Calculations on NaLuSe2 (#166) with HSE06 yield a calculated E_g^dir of 3.936 eV.
Calculations on Sr3GeO5 (#215) (at a pressure of 20 GPa) with LDA yield a calculated E_g^dir of 2.613 eV.
Experimentally, unstrained In0.5Ga0.5P (CuPt-ordered, R3m) has a band gap of 1.8 eV (298 K, spontaneously ordered sample, approximate value). Calculations on CuPt-type In0.5Ga0.5P (+1% isotropic strain within the (10-10) plane) with BEEF-vdW yield a calculated E_g^dir of 0.398 eV.
With r2SCANh+SOC, we obtain for Be2Zn5S5Te2 (#160) a calculated E_g^dir of 1.056 eV.
With PBEsol+D3(BJ), we obtain for ordered Ga0.25Al0.75P0.25As0.75 (#8) a calculated E_g^dir of 1.524 eV.
With PBEsol+D3, we obtain for Zn4InGaO7 (#194) (-3.6% isotropic strain within the (11-20) plane) a calculated E_g^dir of 1.161 eV.
Calculations on ordered Sc0.25In0.25Ga0.5N (#82) (same cell size and shape as YInGa2N4) with r²SCAN yield a calculated E_g^dir of 2.098 eV.
With M06-HF, we obtain for Li2TaBiO6 (#146) (+1.5% isotropic strain within the (0001) plane) a calculated E_g^dir of 9.528 eV.
With SCAN, we obtain for ordered W0.75Mo0.25S0.5Se1.5 (#156) (-0.75% isotropic strain within the (0001) plane) a calculated E_g^dir of 0.804 eV.
In experiments on unstrained BaAl2O4 (P63), the band gap is 5.8 eV (approximate). Calculations on BaAl2O4 (#182) (uniaxial strain ∥ [1-100]: +1.5%, transverse dimensions constant) with HSE06 yield a calculated E_g^dir of 5.683 eV, a strain energy of 1.509 meV/atom and a stress along the uniaxial loading direction (positive for tension) of 2.139 GPa.
With r2SCAN-L, we obtain for SiS2 (#154) (at a pressure of 4.5 GPa) a calculated E_g^dir of 2.535 eV.
With r2SCAN+rVV10, we obtain for Cd3Pb2STe4 (#160) a calculated E_g^dir of 0.764 eV.
Calculations on ordered Ge0.5Si0.5O2 (#109) (+2% strain applied along the [110] axis) with GW (G0W0 from r2SCAN) yield a calculated E_g^dir of 6.029 eV.
Calculations on NaBaSF (P4/nmm) (+3.6% uniaxial strain along [001], other dimensions held) with LDA yield a calculated E_g^dir of 2.828 eV.
With PBEsol, we obtain for ScHOSe (#11) (same cell size and shape as YHOSe) a calculated E_g^dir of 1.852 eV.
Experimentally, B (amorphous) has a smallest direct gap of 2.08 eV (298 K, onset of direct absorption, tentative assignment, 0.37 um film, optical absorption). Calculations on α-B (uniaxial strain ∥ [11-20]: +1.5%, transverse dimensions constant) with HSE06 yield a calculated E_g^dir of 2.704 eV.
Calculations on Mg3BN3 (#123) ((001) in-plane biaxial strain of +1.6%, no out-of-plane cell relaxation) with PBEsol (remark: doubtful: the gap is so narrow that the bands may be crossed or inverted) yield a calculated E_g^dir of 0.323 eV.
With CAM-B3LYP, we obtain for ordered PbHg0.5Zn1.5O3 (#156) a calculated E_g^dir of 3.901 eV.
With HSE06, we obtain for SnPb3STeSe2 (Pmm2) a calculated E_g^dir of 0.712 eV.
With HISS, we obtain for As2OS2 (Cmc21) a calculated E_g^dir of 2.270 eV.
When Sr2MgMoO6 (P-1) is measured, the optical gap is 2.7 eV (at room temperature, from the onset of optical absorption). With PBE0-1/3, we obtain for triclinic double perovskite Sr2MgMoO6 a calculated E_g^dir of 5.063 eV.
Calculations on Cs2KIrO6 (#225) with HSE06 yield a calculated E_g^dir of 1.518 eV.
Calculations on CdZnTe2 (Pmm2) (-2% biaxial strain in the (001) plane) with evGW@r2SCAN yield a calculated E_g^dir of 2.009 eV.
With PBEsol+D3(BJ), we obtain for NaBeAs (#129) a calculated E_g^dir of 1.330 eV.